First-principles data

Q: What does r2SCAN meta-GGA give for CrN [#63]?
A: The highest mode slope is 3.2 cm-1/GPa, the highest mode Gruneisen parameter is 1.25, the least Gruneisen parameter of modes from 50 cm-1 is 1.06 and the bulk modulus is 261 GPa.
In experiments on CrN (Pnma), the bulk modulus is 243 GPa (zero-pressure modulus from compression).

Q: What does r2SCAN meta-GGA give for β-Cu2HgI4?
A: The refractive indices for light polarised (across c) is 2.532 and the refractive indices for light polarised (along c) is 2.569.
As measured, Cu2HgI4 (I-42m) has a refractive index of 2.168 (film, at 1064 nm).